Calculated properties

Experimentally, Ti (P63/mmc) has a volume of 17.64 Å³/atom (diffraction). r2SCAN predicts that α-Ti (P63/mmc) has an average volume per atom of 17.3 Å3/atom.